In experiments on Tl2O (R-3m), the volume is 22.51 Å³/atom (diffraction). DFT (PBE) predicts that thallium(I) oxide (Tl2O) (space group R-3m, rhombohedral) has a cell volume per atom of 25.2 Å³ per atom.
Experiment gives BaO (Fm-3m) a band gap of 4.0 eV (rocksalt). r2SCAN with independent particles and G0W0's gap, where absorption reaches 1 per μm predicts that NaCl-type barium oxide (single point on the r2SCAN geometry) has a calculated optical gap of 4.08 eV.
r2SCANh predicts that Mn2Al3Si3O14H3 (space group P21/m, monoclinic) has a shear modulus of a randomly oriented polycrystal of 85.7 GPa, a tensile modulus (isotropic) of 215 GPa, a Poisson coefficient ν in the isotropic approximation of 0.256, a c11 of 235 GPa, a c12 of 95.8 GPa and a c13 of 87.8 GPa.
As measured, Tl3AsS4 (Pnma) has a = 8.894, b = 10.855, c = 9.079 Å (diffraction, on the paper's own axes). r2SCAN+D3 predicts that Tl3AsS4 fangite (remark: D3 may have made this false) has an a-axis length of 9.029 Å, a cell parameter along the b axis of 11.066 Å and a c-axis length of 9.270 Å.